[HSEsol] SrCu, (11-20)-oriented film, thickness of about 8 Å, with substitution of the outermost Cu by Ag: calculated band gap = 0.00 eV
[r²SCAN] Zr2Ta3Ir (10-10) surface (P6_3/mmc), 4.8 Å thin film: calculated band gap = 0.00 eV
[HSEsol+SOC] OsRuP4 (P2/m): calculated band gap = 1.17 eV
[HSE06] Ag2GaBS4 (C2): calculated band gap = 2.83 eV
[HISS] NaNiO2 (P2_1/c): calculated band gap = 2.67 eV
[HSE06] MnO (P4_2/mmc): calculated band gap = 0.00 eV; vs experimental value: MnO (Fm-3m): band gap = 3.7 eV
[HSE06] Np (100) surface (P4/nmm), 11.4 Å thin film: calculated band gap = 0.00 eV; vs experimental value: bulk Np (β, P4/nmm): band gap = 0 eV (metallic, no gap)
[HSE06+D3] Sn2WMo2S10 (Cm): calculated band gap = 0.80 eV
[HSE06] CaCO3-IIIb (001) surface (P-1), 12.4 Å thin film: calculated band gap = 6.12 eV
[HSE06] Ca2PdH4 (I4/mmm): calculated band gap = 0.68 eV
[PBEsol] Ti6CN2 (001) surface (P4_2/mnm), 9.1 Å thin film: calculated band gap = 0.00 eV
[HISS] B2NP (Pmn2_1): calculated band gap = 1.50 eV
[r²SCAN] Ca2Ni3CuSi2 (P3m1), (11-20) surface, 7.9 Å film: calculated band gap = 0.00 eV
[HISS] Li8Pb3 (C2/m), (110) surface, 12.1 Å film: calculated band gap = 0.00 eV
[N12-SX] SrGaTaO5 (C2/c): calculated band gap = 5.47 eV
[r²SCAN] MgZn2O3 (Fmmm): calculated band gap = 2.23 eV; vs experimental value: MgZn2O3 (alloy, P63mc): band gap = 3.99 eV (film, optical transmission)
[HSE06] Ga3Al2P3Sb2 (Imm2): calculated band gap = 0.98 eV
[PBEsol] Zr3MnAl3Si2 (P-62m), (10-10) surface, 5.7 Å film: calculated band gap = 0.00 eV
[r²SCAN] Ca4Pd2N (I4/mmm), (100) surface, 11.7 Å film: calculated band gap = 0.00 eV
[PBEsol] MoPt2SiGe2 (Pmc2_1): calculated band gap = 0.00 eV
[r²SCAN+D3(BJ)] NbVS4 (C2/m): calculated band gap = 0.00 eV
[LDA] Sn2PtS6 (R-3), isolated sheet, 2-layer: calculated band gap = 1.80 eV
[LDA] MgY2F8 (001) surface (C2/m), 4.3 Å thin film: calculated band gap = 7.10 eV
[r²SCAN] AuIn2 (Fm-3m), (311) surface, 11.8 Å film: calculated band gap = 0.00 eV; vs experimental value: bulk AuIn2 (Fm-3m): band gap = 0 eV (a metal, no gap)
[r²SCAN+rVV10] Co4Ni5 (I4/mmm), (001) surface, 3.5 Å film: calculated band gap = 0.00 eV
[HSE06] ordered PbSe0.8Te0.2 (I4/mmm): calculated band gap = 0.67 eV
[r²SCAN] Cu2HfP2 (10-11) surface (P-3m1), 8.6 Å thin film: calculated band gap = 0.00 eV
[HSE12s] Ca3Mg2In2 (001) surface (Immm), 10.5 Å thin film: calculated band gap = 0.00 eV
[HSE06] GaAl5P3Sb3 (Pmm2): calculated band gap = 0.74 eV
[HSE06] Cd3ZnTe4 (I-42m): calculated band gap = 1.78 eV
[optPBE-vdW] ordered IrIn0.2Al0.8 (110) surface (P4/mmm), 8.4 Å thin film: calculated band gap = 0.00 eV
[PBEsol] CoNiCu4 (010) surface (Cm), 6.1 Å thin film: calculated band gap = 0.00 eV